Calculated properties

Q: What does GFN1-xTB (tight binding) give for Bi2Te2Se in C2/m?
A: The bulk modulus is 61 GPa.
Experimentally, Bi2Te2Se (alloy, R-3m) has a bulk modulus of 38.3 GPa (synchrotron powder diffraction).

Q: What does mBEEF give for the (010) surface of CrIr5 intermetallic in Cmmm (film thickness 22.7 Å) (remark: doubtful)?
A: The work function is 5.5 eV.

Q: What does GGA-PBEsol give for Zr2Hf4C3O2 in C2?
A: The bulk modulus is 206 GPa.

Q: What does EV93 give for the (001) surface of monoclinic MnGeO3 (film thickness 10.3 Å) (remark: not the ground state)?
A: The magnetic moment is 1.0 μB/atom.

Task: estimate the HSE result for Ta substituting for Nb in NbVO5 in Pnma (1 in 4).
Answer: substitution energy -0.8 eV

Q: What does evGW0@r²SCAN give for a vanadium dopant on a zirconium site in Zr2N2O in Immm ((100) biaxial strain ε∥ = +3% (ordered-cell indexing), 25% V) (remark: doubtful)?
A: The calculated widest gap near the Fermi level is 1.509 eV.

Task: estimate the HISS result for Hf3Ba3AsP5 in Cm.
Answer: volume 25 Å³/atom

Task: estimate the PBEsol+DMFT result for Ga4Co4RhIr3Hf4 in P-43m.
Answer: calculated band gap 0.0 eV

Task: estimate the HSE result for the rubidium silver selenide RbAg3Se2 in P-3m1.
Answer: volume 34 Å³/atom
Experiment gives RbAg3Se2 (C2/m) a volume of 24.75 Å³/atom (diffraction).

Q: What does HISS give for neutral interstitial silver in Pd6AgBi intermetallic in P4/mmm (periodic cell with 32 atoms)?
A: The density of states within about 0.4 eV of the Fermi level is 0.350 states/eV per atom.

Q: What does SOGGA give for MnRe3Al2 intermetallic in Amm2?
A: The density of states within about 0.4 eV of the Fermi level is 0.520 states/eV per atom and the energy of mixing from Mn2Al and Re2Al in the I4/mmm structure is 29.99 meV/atom.

Q: What does optPBE-vdW give for a neutral missing oxygen atom in NbOBrI2 in C2 (periodic cell with 30 atoms)?
A: The net spin moment of the cell is 2 μB.

Q: What does HSE give for a neutral missing calcium atom in Co2CaSiGe in I4mm (25-site supercell, all Δμ = 0 relative to the elemental phases) (remark: doubtful: it includes the strain energy of another functional's geometry)?
A: The formation energy is 3.7 eV.

Task: estimate the GGA-PBEsol result for AlGa3P2As2 in Fmm2.
Answer: bulk modulus 78 GPa

Q: What does r²SCAN give for a silicon dopant on a germanium site (4-fold site) in lanthanum zinc tin germanide La2Zn4SnGe3 in C222 (substitution level 1/9) (remark: doubtful: it includes the strain energy of another functional's geometry)?
A: The substitution energy is 0.3 eV.

Q: What does BEEF-vdW give for Zn substituting for Ge in alpha-GeTe in R3m (1 in 16) (remark: doubtful: it includes the strain energy of another functional's geometry)?
A: The substitution energy is -0.3 eV.